{"compound": "La2PdSiO6", "space_group": "P4/mmm", "method": "SevenNet-0 (machine-learned potential)", "remark": "without LO-TO splitting", "highest Γ-point phonon frequency [cm-1]": 919}
{"compound": "H2FeO2", "system": "freestanding sheet", "method": "LDA", "remark": "without LO-TO splitting", "highest Γ-point phonon frequency [cm-1]": 3575}
{"compound": "corderoite (Hg3S2Cl2)", "method": "PBE+D3(BJ)", "remark": "without LO-TO splitting", "highest Γ-point phonon frequency [cm-1]": 301}
{"compound": "cubic Ag2O", "space_group": "Pn-3m", "system": "+1.6% uniaxial strain along [110]", "method": "PBE", "remark": "without LO-TO splitting", "highest Γ-point phonon frequency [cm-1]": 518, "experiment": "unstrained Ag2O (Pn-3m): highest zone-centre phonon = 540 cm⁻¹ (powder, 300 K, far-infrared absorption)"}
{"compound": "antiperovskite Ca3PbO", "system": "+1% uniaxial strain along [110]", "method": "AM05", "remark": "without LO-TO splitting", "highest Γ-point phonon frequency [cm-1]": 287}
{"compound": "MoSSe", "system": "freestanding sheet", "method": "PET-OMAD-S (machine-learned potential)", "remark": "without LO-TO splitting", "highest Γ-point phonon frequency [cm-1]": 432}
{"compound": "LuBiIn2O6", "space_group": "P-3m1", "method": "MACE-MPA-0 (machine-learned potential)", "remark": "without LO-TO splitting", "highest Γ-point phonon frequency [cm-1]": 604}
{"compound": "TiSiN2O", "space_group": "Cc", "system": "-1.2% biaxial strain in the (001) plane", "method": "MACE-MPA-0+D3(BJ) (machine-learned potential)", "remark": "doubtful: it relaxed to a cell whose proportions differ from the given one's by over 8%; without LO-TO splitting", "highest Γ-point phonon frequency [cm-1]": 959}